Computed values

When B20 GeRu in P213 is calculated with PBEsol, the volume is 14.4 Å^3/atom.
Measurements on HfOs (Pm-3m) find a volume of 16.99 Å³/atom (diffraction). When B2 HfOs is calculated with SevenNet-0 (machine-learned potential), the volume is 17.3 Å^3/atom.
When Rh (Fm-3m) is measured, the volume is 13.75 Å³/atom (diffraction). When Rh in Fm-3m is calculated with LAK, the volume is 14.5 Å^3/atom.
When AsCd2Cl in P3m1 is calculated with CHGNet 0.3.0 (machine-learned potential), the volume is 31.3 Å^3/atom.
In experiments on CoHf (Pm-3m), the volume is 15.84 Å³/atom (diffraction). When B2 CoHf in Pm-3m is calculated with CHGNet 0.3.0 (machine-learned potential) (remark: not the ground state), the volume is 15.8 Å^3/atom.
As measured, KAlO2 (Pbca) has a volume of 14.35 Å³/atom (300 K, diffraction). We ran LDA on cubic potassium metaaluminate and found that its volume is 15.5 Å^3/atom.
When FeMnPd9Pt in P3m1 is calculated with PBEsol, the volume is 14.3 Å^3/atom.
We ran vdW-DF-C09 on BaO6PbSn2 in Amm2 (-1.6% biaxial strain in the (001) plane) and found that its volume is 14.0 Å^3/atom.
Measurements on unstrained Bi (R-3m) find a volume of 35.38 Å³/atom (diffraction). We ran LDA on rhombohedral elemental bismuth in R-3m (-1.5% biaxial strain in the (0001) plane) and found that its volume is 33.0 Å^3/atom.
When RuSiW in F-43m is calculated with PBE, the volume is 16.5 Å^3/atom.
When AlIn2Sb3 in I-4m2 (+0.5% biaxial strain in the (001) plane) is calculated with PBEsol, the volume is 32.9 Å^3/atom.
When HfN4NbTiW in P2/m is calculated with PET-OMat-S (machine-learned potential), the volume is 10.7 Å^3/atom.